Simulation summary

GGA-PBEsol gives Pb<sub>4</sub>SnTe<sub>5</sub> (I4/mmm) an E<sub>f</sub> of -0.36 eV atom⁻¹.
HSE predicts that the (100) surface of Sc2Pt5Zn (Pbam) (13.9 Å film) has a N(E) within ~0.2 eV of E<sub>F</sub> of 0.208 states/eV per atom.
r²SCAN gives the (10-10) surface plane of Au<sub>2</sub>CuSr (R-3m) (t<sub>film</sub> = 5.1 Å) a surface energy of 0.92 J m⁻².
HSE gives Ge<sub>2</sub>Si (C2) a unit cell dimension a of 8.282 Å, a length of lattice vector b of 8.219 Å, a c lattice constant of 6.976 Å, a ρ<sub>calc</sub> of 4.849 g/cm³, a ⟨d<sub>NN</sub>⟩ of 2.410 Å and a β (conventional cell) of 90.12 °.
PBEsol+SOC predicts that a Sb-on-Se substitution (Sb<sub>Se</sub>) in Mg<sub>2</sub>SeTe (P4/mmm) (doped with 6.25% antimony) (remark: doubtful: the moment doesn't fit the electron count, so bands are partly filled on this k-mesh) has a total spin magnetic moment of the cell of 0.758 μB, a highest spin moment of any atom of 0.155 μB and a maximum magnitude of the site-projected orbital moment of 0.012 μB.
r2SCAN+rVV10 predicts that a Sb-on-Sn substitution (Sb<sub>Sn</sub>) in HfPt<sub>2</sub>Se<sub>8</sub>Sn (P-1) (1 of 4 replaced) has a unit cell dimension a of 3.750 Å, a length of lattice vector b of 6.582 Å, a c lattice constant of 12.01 Å, a ⟨d<sub>NN</sub>⟩ (dopant site, 6-fold coordination) of 2.779 Å and a lattice volume change on a per-atom basis of -0.063 %.
GGA-PBEsol predicts that the (010) surface plane of AsIn<sub>5</sub>NP<sub>3</sub> (Cm) (t<sub>film</sub> = 8.1 Å) has an E<sub>vac</sub> − E<sub>CBM</sub> of 4.25 eV.
GGA-PBEsol predicts that the (100) surface plane of AuPd<sub>8</sub>Zn<sub>2</sub> (C2/m) (t<sub>film</sub> = 13.1 Å) has a N(E) within ~0.2 eV of E<sub>F</sub> of 0.944 states/eV per atom.
r2SCAN+rVV10 predicts that a neutral O monovacancy (V<sub>O</sub>) (site 3 of 3) in a sheet of MnMoO<sub>6</sub>Te (supercell of 36 atoms) (remark: doubtful) has an E<sub>vac</sub> − E<sub>CBM</sub> of 4.80 eV.
LDA gives Cl<sub>6</sub>KNa<sub>2</sub>Y (R-3) (remark: doubtful: it includes the strain energy of another functional's geometry) a ΔH<sub>mix</sub> relative to K<sub>3</sub>YCl<sub>6</sub> (R-3) and Na<sub>3</sub>YCl<sub>6</sub> (R-3) of 9.080 meV per atom.
HSEsol predicts that a (001) film of Na2TiO3 (about 8 Å thick, with K for the outermost Na) has a calculated minimum direct band gap of 4.492 eV.
HSE gives Bi<sub>2</sub>Cs<sub>2</sub>HgRb<sub>2</sub> (R-3m) a calculated largest energy gap near the Fermi level of 0.863 eV and a calculated highest occupied to lowest unoccupied eigenvalue gap of 0.863 eV.
In experiments on undoped BaHgSe2 (Pmc21), the band gap is 1.56 eV (optical diffuse reflectance spectroscopy). r2SCAN+D3(BJ) gives a S-on-Se substitution (S<sub>Se</sub>) (site 4 of 4) in BaHgSe<sub>2</sub> (Pmc2<sub>1</sub>) (1 of 16 replaced) a calculated largest energy gap near the Fermi level of 1.199 eV and a calculated highest occupied to lowest unoccupied eigenvalue gap of 1.199 eV.
r²SCAN gives Co<sub>3</sub>Ni<sub>3</sub>Ru (I4mm) a unit cell dimension a of 2.502 Å, a c lattice constant of 24.89 Å, a ρ<sub>calc</sub> of 9.674 g/cm³, a ⟨d<sub>NN</sub>⟩ of 2.471 Å and a mean nearest-neighbour (NN) distance of ruthenium for a coordination number of 12 of 2.565 Å.
r²SCAN predicts that C<sub>2</sub>Ga<sub>2</sub>Mo<sub>3</sub>Ti (P3m1) has a calculated energy gap of 0.00 eV.
r2SCAN+D3(BJ)-ATM gives a neutral Ga monovacancy (V<sub>Ga</sub>) (site 3 of 5) in As<sub>2</sub>Ga<sub>5</sub>InP<sub>4</sub> (Cm) (36-atom simulation cell, with respect to the elemental phases) (remark: doubtful: it includes the strain energy of another functional's geometry) an E<sub>form</sub> of 4.20 eV.
GGA-PBEsol gives a neutral Ir monovacancy (V<sub>Ir</sub>) in Co<sub>4</sub>IrNb (F-43m) (supercell of 24 atoms) a N(E) within ~0.4 eV of E<sub>F</sub> of 1.365 states/eV per atom, a spin polarisation near the Fermi level of -45.22 %, a total spin magnetic moment of the cell of 20.36 μB and a highest spin moment of any atom of 1.340 μB.
r2SCAN+D3(BJ) predicts that a neutral Pt vacancy in Zr2PtS6 (P-3m1) (36-atom cell, from the pure elements) has an E<sub>form</sub> of 4.17 eV.
r²SCAN predicts that F<sub>6</sub>GeK<sub>2</sub>Mn (R-3) has a highest spin moment of any atom of 4.393 μB.
HSE predicts that the (110) surface plane of Ir<sub>5</sub>Pt (P4/mmm) (t<sub>film</sub> = 3.8 Å) has a work function of 5.97 eV.
MGGAC predicts that the (110) surface plane of Au<sub>6</sub>MgPd (Fmmm) (t<sub>film</sub> = 11.7 Å) has a work function of 4.83 eV.
optB86b-vdW gives the (010) surface plane of Cd<sub>2</sub>MgSTe<sub>2</sub> (Imm2) (t<sub>film</sub> = 19.9 Å) an E<sub>vac</sub> − E<sub>CBM</sub> of 4.33 eV.
rMS-RPBEl predicts that a (001) film of Nb (about 14 Å thick) has a work function of 4.42 eV.
GGA-PBEsol gives the (100) surface plane of SSeTeZn<sub>3</sub> (Imm2) (t<sub>film</sub> = 8.1 Å) an E<sub>vac</sub> − E<sub>CBM</sub> of 3.74 eV.